Simulation summary

We ran rSCAN on ScBiO$_3$ (P$\bar{3}$m1, trigonal) and found that its calculated energy gap is 2.2 eV.

When ZnIn$_3$AsSe$_4$ (P1, triclinic) is calculated with PBE0, the calculated energy gap is 2.3 eV.

When MoCrSb$_4$ (Cm, monoclinic) is calculated with HISS, the calculated energy gap is 0.0 eV.

We ran evGW0@r2SCAN on Bi$_3$SbSe$_2$Te$_4$ (Pm, monoclinic) ((010) biaxial strain, ε$_∥$ = +2%, ε$_⊥$ = 0) and found that its calculated energy gap is 0.7 eV.

We ran r2SCAN on Pb$_4$CdS$_2$Se$_3$ (R3m, rhombohedral) (pressure: 4 GPa) and found that its calculated energy gap is 0.6 eV.

When Pb2SnZnSe4 (P4/mmm) is calculated with HSE06, the calculated energy gap is 0.2 eV.

We ran optB88-vdW on Hf2Pt2Co2ZnGa (P-4m2) and found that its calculated energy gap is 0.0 eV.

We ran HSE06 on AgZnGa$_2$ (Cmcm, orthorhombic) and found that its calculated energy gap is 0.0 eV.

We ran SCAN+rVV10 on Ba$_2$IrZnSe$_6$ (Fm$\bar{3}$m, cubic) and found that its calculated energy gap is 0.0 eV.

When AgGaSO (Pc) (P1 order with 50% unlike pairs) is calculated with r2SCAN+D4, the calculated energy gap is 0.8 eV.

We ran evGW@r2SCAN on InAlO3 (R3c) (-1.5% biaxial strain in the (0001) plane, other dimensions held) and found that its calculated energy gap is 5.2 eV.

When Cd$_5$MgTe$_5$S (Cm, monoclinic) is calculated with PBEsol, the calculated energy gap is 0.0 eV.

We ran HLE16 on LiH$_4$PCO$_3$ (P2$_1$/c, monoclinic) (under uniaxial strain of -1.2% in the [010] direction) and found that its calculated energy gap is 7.9 eV.

We ran PBEsol+U on MgIn$_2$S$_3$ (P$\bar{3}$m1, trigonal) and found that its calculated energy gap is 0.0 eV.

When Hf$_3$NbO$_8$ (P$\bar{4}$m2, tetragonal) is calculated with MS2, the calculated energy gap is 0.0 eV.

We ran HSE06@PBE on vacancy-ordered double perovskite Cs$_2$PtI$_6$ (under biaxial strain of -0.75% in the (111) plane) and found that its calculated energy gap is 1.2 eV. When unstrained Cs2PtI6 (Fm-3m) is measured, the optical gap is 1.3 eV (powder, UV-vis-NIR with integrating sphere).